DFT results

When ordered Ag2CdSiSe0.5S3.5 [No. 6] is calculated with AM05 (remark: doubtful: it includes the strain energy of another functional's geometry), the formation energy is -0.40 eV per atom.

We ran r2SCAN on ordered Ca2In0.5Ga2.5Si [No. 44] and found that its formation energy is -0.50 eV per atom.

We ran TM on intermetallic MgGa3 [No. 123] and found that its formation energy is -0.12 eV per atom.

When Ba2SrSiCl2 [Immm] is calculated with r2SCAN (remark: doubtful: it includes the strain energy of another functional's geometry), the formation energy is -1.67 eV per atom.

When HfZr3Nb2N6 [P-6m2] is calculated with PBEsol, the formation energy is -1.67 eV per atom.

When Ga4Al3N4As3 [No. 160] is calculated with r2SCAN+rVV10+SOC (remark: doubtful: it includes the strain energy of another functional's geometry), the formation energy is -0.38 eV per atom.

We ran rev-vdW-DF2 on BaAs3 [P21/c] and found that its formation energy is -0.62 eV per atom.

We ran r2SCAN on intermetallic Zr2TiAg [No. 123] and found that its formation energy is -0.06 eV per atom.

Experimentally, Ni2CuAl (alloy, Pm-3m) has a formation enthalpy of -155.6 kJ/mol (high-temperature direct reaction calorimetry). When intermetallic Ni2CuAl [No. 123] is calculated with HSE06 (remark: doubtful: it includes the strain energy of another functional's geometry), the formation energy is -0.39 eV per atom.

We ran vdW-DF3-opt1 on AgCuCdPbSe4 [No. 82] (remark: doubtful: it includes the strain energy of another functional's geometry) and found that its formation energy is -0.22 eV per atom.

We ran MACE-MPA-0 (machine-learned potential) on intermetallic La4IrIn3 [No. 25] (remark: doubtful: it relaxed to a cell whose proportions differ from the given one's by over 8%) and found that its formation energy is -0.52 eV per atom.

In experiments on ZnSiP2 (I-42d), the formation enthalpy is -123.9 kJ/mol. We ran PET-MAD-S 1.6+D3(BJ) (machine-learned potential) on chalcopyrite-type ZnSiP2 and found that its formation energy is -0.41 eV per atom.

We ran HSE06 on intermetallic TaPt2 [No. 63] and found that its formation energy is -0.94 eV per atom.

When intermetallic YV2Ga2 [No. 139] is calculated with r2SCAN, the formation energy is -0.35 eV per atom.

When barium calcium tungsten oxide (Ba2CaWO6) [No. 87] is calculated with WC (remark: doubtful: it includes the strain energy of another functional's geometry), the formation energy is -2.88 eV per atom.

We ran rVV10 on gold gallium telluride (AuGaTe2) [No. 1] and found that its formation energy is -0.14 eV per atom.

We ran PBEsol on calcium silver indium sulfide (CaAg2InS4) [No. 121] and found that its formation energy is -0.73 eV per atom.

When intermetallic TaRuCoMg [No. 216] is calculated with HSE06 (remark: doubtful: it includes the strain energy of another functional's geometry), the formation energy is -0.26 eV per atom.

We ran WC on Rb2AuH [R-3m] and found that its formation energy is -0.14 eV per atom.

We ran PET-OMat-S (machine-learned potential) on magnesium lanthanum copper phosphide (MgLaCu2P2) [No. 164] and found that its formation energy is -0.73 eV per atom.

When ordered Ga0.75Al0.25P0.75Sb0.25 [No. 160] is calculated with PBEsol, the formation energy is -0.28 eV per atom.

We ran PBEsol on tantalum vanadium germanide (TaVGe) [No. 74] and found that its formation energy is -0.30 eV per atom.

We ran PBEsol on MoSi4C5 [No. 156] and found that its formation energy is -0.02 eV per atom.

When SnGe2Sb2Te6 [R3m] is calculated with HSE06 (remark: doubtful: it includes the strain energy of another functional's geometry), the formation energy is -0.10 eV per atom.